tetragonal Hf2Si (dihafnium silicide) (I4/mcm)
functional: HSEsol
computed band-gap energy: 0.00 eV

L21 Co2FeAl, +0.75% axial strain in the [111] direction
functional: optB88-vdW
magnetic moment: 1.24 μB/atom
experimental value: unstrained Co2FeAl (Fm-3m): saturation moment per atom = 1.32 μB (low temperature compared to Tc, SQUID magnetometry)

tetragonal Ag2Cu (P4/mmm)
functional: r2SCAN
density of states N(E) averaged over approximately EF ± 0.2 eV: 0.280 states/eV per atom
Drude ħω_p (rms average over x, y and z): 8.749 eV
in-plane Drude plasma frequency: 8.761 eV
ħω_p,c: 8.725 eV
direction-averaged ρλ: 8.480 10⁻¹⁶ Ω m²
resistivity–mean free path product in the basal plane: 8.299 10⁻¹⁶ Ω m²

hexagonal KGaSi (P6_3/mmc)
functional: PET-MAD-S 1.6 (machine-learned potential)
Voigt–Reuss–Hill shear modulus: 28.59 GPa
E_Hill: 67.92 GPa
elastic stiffness coefficient c11: 115.7 GPa
elastic stiffness coefficient c12: 28.23 GPa
elastic stiffness coefficient c13: 7.21 GPa
elastic stiffness coefficient c33: 47.64 GPa

tetragonal CaIn3Al (I4mm), pressurized to 2 GPa
functional: r2SCAN
atomic volume: 25.2 A^3/atom

Y2Ru2Zn (Immm)
functional: HSE06
density of states N(E) averaged over approximately EF ± 0.2 eV: 0.454 states/eV per atom

tetragonal YCoZnAl2 (I4mm)
functional: PBEsol
elastic stiffness coefficient c33: 137.9 GPa
elastic stiffness coefficient c44: 40.37 GPa
Hill-averaged Poisson ratio: 0.356
longitudinal sound speed in the polycrystalline material: 5.214 km s⁻¹
transverse elastic wave velocity in the polycrystal: 2.466 km s⁻¹
Debye temperature (elastic): 321.9 K

tetragonal BeCN2 (I-42d)
functional: PET-OMat-S (machine-learned potential)
lattice thermal conductivity (κxx + κyy + κzz)/3 at 300 K: 20.09 W/(m·K)
lattice thermal conductivity perpendicular to the c axis at 300 K: 16.71 W/(m·K)
κph ∥ c at 300 K: 26.84 W/(m·K)
mean phonon thermal conductivity κph at 300 K, excluding phonon-isotope scattering: 20.12 W/(m·K)

rhombohedral KB2AsO6 (R-3)
functional: SevenNet-l3i5 (machine-learned potential)
elastic stiffness coefficient c44: 19.60 GPa
Hill-averaged Poisson ratio: 0.244
longitudinal sound speed in the polycrystalline material: 6.097 km s⁻¹
transverse elastic wave velocity in the polycrystal: 3.547 km s⁻¹
Debye temperature (elastic): 512.6 K

monoclinic BiSb3Te6 (Pm)
functional: LDA
atomic volume: 31.4 A^3/atom

HfTaNbC3 (I4mm)
functional: LDA
density of states N(E) averaged over approximately EF ± 0.2 eV: 0.309 states/eV per atom

orthorhombic BaAlGaSe4 (Ama2), -3% axial strain in the [001] direction
functional: r2SCAN
lattice constant a: 11.57 angstrom
b-axis lattice constant: 11.53 angstrom
unit-cell parameter c: 6.064 angstrom
crystallographic density Dx: 4.513 g/cm³
average nearest-neighbor distance ⟨dNN⟩: 2.531 angstrom
shortest Ga nearest-neighbour distance: 2.391 angstrom

cubic Ag7Sn (Fm-3m)
functional: GFN1-xTB (tight binding)
remark: without LO-TO splitting
highest optical phonon frequency at Γ: 188 cm^-1

gamma-indium(II) selenide (R3m)
functional: HSE06+D3
wavenumber of the lowest-lying optical phonon at the Brillouin zone centre (negative if imaginary): 39.64 cm^-1

monoclinic Ta2PdAuAl2 (C2/m)
functional: mBEEF
density of states N(E) averaged over approximately EF ± 0.2 eV: 0.531 states/eV per atom

Ba2TlNbO6 (I4/m)
functional: r2SCAN
Voigt–Reuss–Hill shear modulus: 43.01 GPa
E_Hill: 117.1 GPa
elastic stiffness coefficient c11: 219.8 GPa
elastic stiffness coefficient c12: 86.97 GPa
elastic stiffness coefficient c13: 106.0 GPa

trigonal GaAl5N5P (P3m1), (0001) biaxial strain, ε = +1%
functional: HSE06
computed band-gap energy: 0.00 eV

monoclinic SiC (carborundum) (Cm), pressurized to 3 GPa
functional: r2SCAN
atomic volume: 10.4 A^3/atom
experimental value: SiC (R3m) at ambient pressure: volume = 10.36 Å³/atom (diffraction)

Y2In2Se5S (Cm)
functional: PET-OMat-S+D3(BJ) (machine-learned potential)
wavenumber of the lowest-lying optical phonon at the Brillouin zone centre (negative if imaginary): 28.54 cm^-1

tetragonal BaAgZnAs2 (I-4m2)
functional: rSCAN
atomic volume: 23.4 A^3/atom

monoclinic Na3LiSr2O4 (Cm)
functional: r2SCAN
bulk modulus B: 66 GPa

tetragonal ScPdCuGe2 (I-4m2), (001) biaxial strain, ε = -3.6%
functional: SevenNet-l3i5 (machine-learned potential)
remark: without LO-TO splitting
highest optical phonon frequency at Γ: 300 cm^-1

Bi4O4TeSe (Cmmm)
functional: rMS-RPBEl
formation energy: -0.74 eV per atom

tetragonal Ti3Mo2Al (P4/mmm)
functional: PET-OMat-S (machine-learned potential)
formation energy: -0.22 eV per atom

rhombohedral BaPbO3 (barium lead oxide) (R3m)
functional: LDA
atomic volume: 15.2 A^3/atom
experimental value: BaPbO3 (C2/m): volume = 15.47 Å³/atom (diffraction)

trigonal Hf2C (P-3m1)
functional: LAK
remark: doubtful: it includes the strain energy of another functional's geometry
formation energy: -0.73 eV per atom

tetragonal TiPd2 (I4/mmm), +3% axial strain in the [100] direction
functional: r2SCAN
atomic volume: 15.2 A^3/atom

cubic Ca3MgTe4 (Pm-3m)
functional: B1WC
computed band-gap energy: 1.07 eV

tetragonal Mg4CuGa (I422)
functional: HSE03
density of states N(E) averaged over approximately EF ± 0.2 eV: 0.361 states/eV per atom
Voigt–Reuss–Hill shear modulus: 19.35 GPa
E_Hill: 51.42 GPa
elastic stiffness coefficient c11: 68.01 GPa
elastic stiffness coefficient c12: 59.39 GPa
elastic stiffness coefficient c13: 28.20 GPa

RbBa2TlI6 (R3)
functional: PBEsol
elastic stiffness coefficient c33: 12.21 GPa
elastic stiffness coefficient c44: 3.39 GPa
Hill-averaged Poisson ratio: 0.402
longitudinal sound speed in the polycrystalline material: 1.943 km s⁻¹
transverse elastic wave velocity in the polycrystal: 0.787 km s⁻¹
Debye temperature (elastic): 71.50 K

Sr2AuP (R-3m)
functional: TPSS
computed band-gap energy: 0.38 eV

rhombohedral Sn4STe3 (R-3m)
functional: LDA
bulk modulus B: 53 GPa